Computed values

When OSSi (P2_12_12_1, no. 19) is calculated with HSE06, the calculated VBM–CBM gap is 5.58 eV.
Experimentally, GdNaS2 (R-3m) has a band gap of 3.76 eV (doped, band edge in photoluminescence excitation). We ran HSE06 on GdNaS2 (R-3m, no. 166) and found that its calculated VBM–CBM gap is 3.26 eV.